Calculated properties

Within PET-OMat-S (machine-learned potential), BeTe (space group #136) is found to have an average volume per atom of 23.9 A^3/atom.
IrPt<sub>3</sub>Rh<sub>4</sub> (space group #166) was studied in r2SCAN, where its average volume per atom equals 14.4 A^3/atom.
SrNiSi (space group P4/nmm) was studied in r2SCAN, where its average volume per atom equals 23.5 A^3/atom.
Pb2Cd3STe4 (space group R3m) was studied in rev-vdW-DF2, where its average volume per atom equals 38.7 A^3/atom.
Within HSE03, Rh2Cu3 (space group R-3m) (+1.5% biaxial strain in the (0001) plane) is found to have an average volume per atom of 13.0 A^3/atom.
Within OFR2, MgHfAg4 (space group Cmmm) is found to have an average volume per atom of 17.5 A^3/atom.
Nb<sub>3</sub>RuCN<sub>2</sub> (space group #44) was studied in HSE06, where its average volume per atom equals 11.5 A^3/atom.
SiP (space group #194) was studied in rev-vdW-DF2, where its average volume per atom equals 15.5 A^3/atom. As measured, SiP (Cmc21) has a volume of 20.64 Å³/atom (293 K, diffraction).